| crystal | space group | functional | calculated energy band gap [eV] | lab value |
|---|---|---|---|---|
| monoclinic Mg2AlO2(BO3) | P2/m | DD-r2SCANH | 7.08 | - |
| antifluorite Rb2O | Fm-3m | r2SCAN+rVV10 | 1.79 | - |
| trigonal ZrMo2O8 | P-3m1 | r2SCAN+rVV10 | 3.61 | - |
| monoclinic Sr2(O2)Cl2 | C2/m | r2SCAN+rVV10 | 4.20 | - |
| tetragonal GaAsO4 | P-421m | HSE06 | 2.81 | - |
| CuGaI4 | I-4 | HSE06 | 2.96 | - |
| NaScO2 | P63/mmc | DD-r2SCANH | 7.18 | - |
| orthorhombic Rb2LiBi | Cmcm | r2SCAN+rVV10 | 0.78 | - |
| VBO4 | I-4 | r2SCAN+rVV10 | 3.34 | - |
| tetragonal Mg3Cu5As4 | P4mm | PBE | 0.00 | - |
| CaPd2Ge2 | I4/mmm | r2SCAN+rVV10 | 0.00 | band gap = 0 eV (a metal, no gap) |
| orthorhombic BiSb3Se6 | Pmc21 | HSE06 | 1.39 | - |
| inverse spinel Mg2SnO4 | Imma | HSE06 | 4.52 | - |
| BaCu4S3 | P4/mmm | HSE06 | 1.04 | - |
| tetragonal LiYO2 | - | HSE06 | 5.91 | - |
| monoclinic Na4Y3InO8 | C2 | HSE06 | 4.96 | - |